Simulation summary

According to DFT-LDA, ZnCdS$_{2}$ in P$\bar{4}$m2, No. 115 has a bulk modulus B$_{0}$ of 76 GPa.

At the GGA-PBE level, HfZr2W3N6 in P3 (remark: doubtful: it includes the strain energy of another functional's geometry) shows an E$_{mix}$ (ref. ZrWN$_{2}$ and HfWN$_{2}$, both P3) of 2.933 meV/atom.

In the lab, AgTlTe (Pnma) shows a volume of 27.63 Å³/atom (diffraction). At the GGA-PBE level, AgTlTe in Pnma, No. 62 shows an atomic volume of 29 A^3/atom.

According to GGA-PBEsol, CdHg$_{2}$Te$_{3}$(11$\bar{2}$0) surface in P3m1, No. 156 (slab thickness = 6.9 Å) has a calculated band gap E$_{g}$ of 1.0 eV.

According to SevenNet-0 (machine-learned potential), HfVSi$_{2}$Ge$_{2}$ in F222, No. 22 has an atomic volume of 15 A^3/atom.

According to r2SCAN meta-GGA, KNa$_{4}$Cl$_{5}$ in C2/m, No. 12 has an a-axis length of 6.992 angstrom, a b-axis lattice constant of 4.037 angstrom and a cell parameter along the c axis of 16.82 angstrom.

According to GGA-PBEsol, Zr$_{2}$NiZnGe$_{2}$(010) surface in Immm, No. 71 (slab thickness = 3.8 Å) has a calculated band gap E$_{g}$ of 0.0 eV.

According to rVV10, the neutral Fe vacancy in tetragonal iron monotelluride (supercell size: 32 atoms, chemical potential limit: Te-rich) has an E$_{form}$ of 0.6 eV.

At the PW91 level, B$_{2}$NP(11$\bar{2}$0) surface in R3m, No. 160 (slab thickness = 13.0 Å) shows a WF of 4.5 eV.

At the DFT-LDA level, an ultrathin sheet of SnPtS$_{4}$ in P2/m, No. 10 (2-layer-thick film) shows a conduction band minimum below the vacuum level of 5.1 eV.

According to mBJ, GaAlO3 in R32 (remark: doubtful) has a hole eff. mass (directional harmonic avg.) of 1.657 m₀.

At the r2SCAN meta-GGA level, Sn$_{2}$Si$_{3}$C$_{4}$Ge in Cm, No. 8 shows a density of states within about 0.4 eV of the Fermi energy of 0.095 states/eV per atom.

When SnS2 (P-3m1) is measured, the formation enthalpy is -40 kcal/mol (298 K). At the r2SCAN+rVV10 level, 1T-stannic sulfide shows an E$_{form}$ of -0.6 eV per atom.

According to HSE06@PBE, GaAl$_{2}$NP$_{2}$ in I$\bar{4}$m2, No. 119 has a calculated smallest valence-to-conduction band gap at the same k-point of 1.148 eV.

At the GGA-PBEsol level, B1 zirconium(III) nitride(110) surface (slab thickness = 14.5 Å) shows a density of states within about 0.2 eV of the Fermi energy of 0.352 states/eV per atom.

According to GGA-PBE, a P-for-N substitution (next to 3 Al and 1 Ta) in Al$_{3}$Ta$_{3}$N$_{8}$ in R$\bar{3}$m, No. 166 (on 1 of 16 sublattice sites) has an a-axis length of 6.097 angstrom, a cell parameter along the c axis of 14.99 angstrom, an avg. dopant–NN distance (4 neighbors) of 2.315 angstrom and a relative change in mean atomic volume of 4.017 %.

According to PET-MAD-S 1.6 (machine-learned potential), Ge5Si in Imm2 has an atomic volume of 22 A^3/atom.

At the DFT-LDA level, a neutral Ru vacancy in RuIrCo in P3m1 (27-atom cell) shows an average displacement of first-nearest-neighbor atoms away from the defect site of -0.007 angstrom and a maximum host-atom displacement Δr$_{max}$ of 0.065 angstrom.

According to GGA-PBEsol, TiNbGe$_{2}$Si$_{2}$(110) surface in F222, No. 22 (slab thickness = 8.5 Å) has a density of states within about 0.2 eV of the Fermi energy of 0.601 states/eV per atom.

According to GGA-PBEsol, the (11-20) surface of VReB4 in P-6m2 (7.1 Å film) has a calculated band gap E$_{g}$ of 0.0 eV.

At the GGA-PBEsol level, the (11-20) surface of ZrTiN2 in R-3m (9.3 Å film) (remark: doubtful) shows a density of states within about 0.2 eV of the Fermi energy of 0.348 states/eV per atom.

At the SevenNet-0 (machine-learned potential) level, InBP$_{2}$(11$\bar{2}$0) surface in P3m1, No. 156 (slab thickness = 5.5 Å) shows a surface energy σ of -0.1 J m⁻².

At the PET-OMat-S (machine-learned potential) level, In3Ga2PAs4 in R3m shows an atomic volume of 27 A^3/atom.

At the HSEsol level, SnSb$_{2}$Te$_{4}$ in R$\bar{3}$m, No. 166 shows a calculated smallest valence-to-conduction band gap at the same k-point of 0.244 eV.

According to GGA-PBEsol, Al2AsSb in P3m1 has a Hill-averaged shear modulus G$_{H}$ of 31.90 GPa, a Hill Young's modulus E$_{H}$ of 81.44 GPa, an elastic stiffness constant C$_{11}$ of 107.0 GPa, an elastic stiffness constant C$_{12}$ of 41.29 GPa and an elastic stiffness constant C$_{13}$ of 31.04 GPa.

At the DFT-LDA level, an Al-for-Sn substitution (site 1 of 3) in SnSiC$_{2}$ in P3m1, No. 156 (on 1 of 9 sublattice sites) (remark: doubtful) shows a total spin moment m$_{s}$ of the cell of 0.141 μB and a max. atomic spin moment m$_{s}$ of 0.015 μB.

At the r2SCAN meta-GGA level, TiNbC$_{2}$ in R$\bar{3}$m, No. 166 shows a density of states within about 0.2 eV of the Fermi energy of 0.299 states/eV per atom and an average v$_{F}$ of 6.558 10⁵ m/s.

According to GGA-PBE, a neutral Al vacancy (site 2 of 2) in InGaAlN3 in P3m1 (36-atom cell) (remark: doubtful: the moment doesn't fit the electron count, so bands are partly filled on this k-mesh) has a total spin moment m$_{s}$ of the cell of 2.839 μB and a max. atomic spin moment m$_{s}$ of 0.484 μB.

At the PBE+rVV10L level, an Al-for-Si substitution (site 6 of 8) in SnSi$_{2}$ in P3m1, No. 156 (on 1 of 32 sublattice sites) (remark: doubtful: it includes the strain energy of another functional's geometry) shows a ΔE$_{sub}$ of 0.1 eV.

As measured, MgO (periclase, Fm-3m) has a bulk modulus of 160 GPa (single crystal, 298 K, adiabatic). According to PET-OMat-S (machine-learned potential), B3 magnesium monoxide has a bulk modulus B$_{0}$ of 113 GPa.

According to GGA-PBEsol, the (110) surface of PdPb4 in Ccce (11.8 Å film) has a surface energy σ of 0.6 J m⁻².

According to HSE06@PBE, γ-lithium metaaluminate has a calculated band gap E$_{g}$ of 6.4 eV.